Simulation summary

crystal & symmetry & system & functional & remark & result & measured \\
\hline
tetragonal SrCaGe$_{2}$N$_{2}$ & P4mm & 1 + 1 superlattice & DFT-LDA & - & formation energy from the elements -0.8 eV atom⁻¹ & - \\
CrSCl & - & sheet, two layers, parallel, Cl over Cr & TM & doubtful & ionisation energy 6.6 eV & - \\
orthorhombic La$_{2}$Ni$_{2}$Sn$_{2}$SiGe & Amm2 & 1 + 1 superlattice & HSE06 hybrid DFT & - & calculated band gap E$_{g}$ 0.0 eV & - \\
CaAg2 & P6/mmm & - & RPA@r²SCAN & - & formation energy from the elements -0.2 eV atom⁻¹ & CaAg2 (KHg2 type, Imma): formation enthalpy = -72.31 kJ/mol (solution calorimetry) \\